According to DFT (r2SCAN), chlorine dissolved at low concentration in hexagonal Hf<sub>3</sub>InN<sub>2</sub> (P6<sub>3</sub>/mmc) has a solution energy of Cl on the N site of 0.75 eV, a heat of solution of chlorine on the nitrogen sublattice at the solubility limit of 3.33 eV and a relaxation volume of Cl on the N site of 11.8 Å^3.
At the r2SCAN+rVV10 level, orthorhombic YbLaSe<sub>3</sub> (Cmcm) shows a largest atom-resolved magnetic moment of 0.65 Bohr magnetons, a saturation magnetisation μ_0M_s of 0.00 T, an abs((N_↑ − N_↓)/(N_↑ + N_↓)) at E<sub>F</sub> of 0.00 % and an energy by which FM order is favored over the best competing order of -18 meV per magnetic atom.
At the hybrid DFT (HSE06) level, triclinic Sc<sub>6</sub>La<sub>17</sub>SbO<sub>36</sub> (P1) shows a magnetic moment per atom of 0.00 μB per atom.
At the DFT (r2SCAN) level, a H interstitial (H<sub>i</sub>) in tetragonal AgPd<sub>14</sub>Sb (I4/mmm) shows a H binding energy (one added atom) of 0.17 eV, a volume change on inserting one H atom of 3.9 Å^3 and a difference in total cell magnetic moment (with minus without one interstitial H atom) of 0.00 Bohr magnetons.
At the r2SCAN+rVV10 level, chalcopyrite ZnGeP<sub>2</sub> (I-42d) shows a B<sub>0</sub> of 87 GPa. In experiments on it, the bulk modulus is 79 GPa (energy-dispersive x-ray diffraction in a diamond anvil cell).
At the hybrid DFT (HSE06) level, CuAu-type GaCuTe<sub>2</sub> shows an average volume per atom of 27.6 Å^3/atom.
At the DFT (r2SCAN) level, the (010) facet of orthorhombic Pt<sub>5</sub>Mn (Cmmm) shows a WF of 5.49 eV.
According to DFT (r2SCAN), ScIrSi2 (Pnma) has a mean formation energy of a set of vacancies of 1.91 eV.
At the r2SCAN+rVV10 level, Sr2PbO4-type SnCd<sub>2</sub>O<sub>4</sub> shows a ρ<sub>calc</sub> of 7.70 g cm⁻³, a decomposition energy (negative if stable) of -18 meV per atom and an atomization energy per atom of 4.12 eV/atom.
According to hybrid DFT (HSE06), RuC4O4 (Ibam) has a theoretical E<sub>g</sub>^dir of 3.14 eV.
According to the study of doping limits (r2SCAN, against HSE06's band edges), tetragonal Zr<sub>3</sub>Ba<sub>4</sub>O<sub>10</sub> (I4/mmm) has an n-type doping limit below the CBM of -0.39 eV and a p-type doping limit above the VBM of 0.98 eV.
At the DFT (r2SCAN) level, a F interstitial (F<sub>i</sub>) in monoclinic Ga<sub>3</sub>Co<sub>7</sub> (C2/m) (remark: with a doubt in its output) shows a F binding energy (one added atom) of -0.69 eV.
According to DFT (r2SCAN), the (0001) surface of pyrophanite (MnTiO3) (R-3) has a surface energy of 0.92 J/m².
According to DFT-LDA, tetragonal W<sub>3</sub>Si<sub>4</sub> (I4/mmm) has a formation energy per atom of -0.39 eV/atom.
At the DFT (r2SCAN) level, monoclinic BiAgCl<sub>4</sub> (P2/c) shows a magnetic moment per atom of 0.00 μB per atom.
At the r2SCAN+rVV10 level, 2H-NbSe<sub>2</sub> shows an E<sub>exfol</sub> of 22.6 meV Å⁻² and an exfoliation energy E<sub>exf</sub> (dispersion term omitted) of 4.8 meV Å⁻².
According to BEEF-vdW, on RPBE's structures, the (130) facet of orthorhombic Ti<sub>4</sub>HfN<sub>6</sub> (Cmcm) has a H adsorption energy (BEEF-vdW) of -0.62 eV.
At the r2SCAN+rVV10 level, tetragonal Sn<sub>2</sub>AgLi<sub>2</sub> (I4<sub>1</sub>/amd) shows an average volume per atom of 20.7 Å^3/atom.
According to DFT (r2SCAN), monoclinic SnMg<sub>3</sub>Cs<sub>2</sub>P<sub>4</sub> (Cm) has a ρ<sub>calc</sub> of 3.44 g cm⁻³, a decomposition energy (negative if stable) of 22 meV per atom and an atomization energy per atom of 2.99 eV/atom.
At the DFT (r2SCAN) level, an O interstitial (O<sub>i</sub>) in tetragonal Ni<sub>2</sub>Ca<sub>5</sub>Sb (I4/mcm) shows an O binding energy (one added atom) of 5.50 eV, a volume change on inserting one O atom of -6.1 Å^3 and a difference in total cell magnetic moment (with minus without one interstitial O atom) of 0.60 Bohr magnetons.
According to an optimally tuned hybrid (PBE-based, with a spin-orbit correction), tetragonal W<sub>2</sub>Cs<sub>3</sub>N<sub>5</sub> (I4<sub>1</sub>) has a theoretical lowest direct band gap minus fundamental band gap from the optimally tuned hybrid of 0.03 eV.
According to hybrid DFT (HSE06), MgTa2O6 (P42/mnm) has a theoretical E<sub>g</sub>^dir of 4.52 eV. As measured, it has a band gap of 4.28 eV (absorption edge in optical transmission).
According to DFT (r2SCAN), monoclinic SnGaCa<sub>2</sub>N (P2<sub>1</sub>/m) has an average volume per atom of 22.4 Å^3/atom.
At the the RPA on formation and cohesion (on r2SCAN's orbitals) level, orthorhombic NiYSi<sub>3</sub> (Cmmm) shows a compound formation energy from RPA total energies of -0.71 eV/atom and a cohesive energy in the random-phase approximation of 5.10 eV/atom.